GGA-PBEsol gives YAlScGaN4 (Cm) a direction-averaged optical dielectric constant of 8.646 and a n_avg (long-wavelength limit, mean over directions) of 2.940. GGA-PBEsol gives Y3GaO6 (R3) a direction-averaged optical dielectric constant of 4.359, a n_avg (long-wavelength limit, mean over directions) of 2.088 and a birefringence Δn (n_e − n_o) of -0.062. GGA-PBEsol gives BaSrTi2O6 (I4mm) a direction-averaged optical dielectric constant of 6.252 and a n_avg (long-wavelength limit, mean over directions) of 2.500. Measurements on Ba0.5Sr0.5TiO3 (alloy, Pm-3m) find an electronic permittivity of 5.43 (298 K, square of refractive index, film deposited at 25% OMR, refractive index squared) and a refractive index of 1.97 (film, at 800 nm). r²SCAN+D3(BJ)-ATM gives TiGeO4 (Cmmm) a direction-averaged optical dielectric constant of 5.380 and a n_avg (long-wavelength limit, mean over directions) of 2.319. GGA-PBE gives chalcopyrite CuAlS2 (I-42d) a direction-averaged optical dielectric constant of 6.588 and a n_avg (long-wavelength limit, mean over directions) of 2.567. Experimentally, it has a refractive index of 2.4 (chalcopyrite). GGA-PBEsol predicts that SnSiGe2O8 (Imm2) has a direction-averaged optical dielectric constant of 4.247 and a n_avg (long-wavelength limit, mean over directions) of 2.061. GGA-PBEsol predicts that defect chalcopyrite CdGa2S4 has a direction-averaged optical dielectric constant of 6.099, a n_avg (long-wavelength limit, mean over directions) of 2.470 and a birefringence Δn (n_e − n_o) of -0.001. Experimentally, CdGa2S4 (I-4) has an electronic permittivity of 6.2 (along c, 300 K) and a refractive index of 2.3 (in the basal plane). GGA-PBE gives Cs2PdHgI6 (I4/mmm) (remark: doubtful) a direction-averaged optical dielectric constant of 6.448 and a n_avg (long-wavelength limit, mean over directions) of 2.539.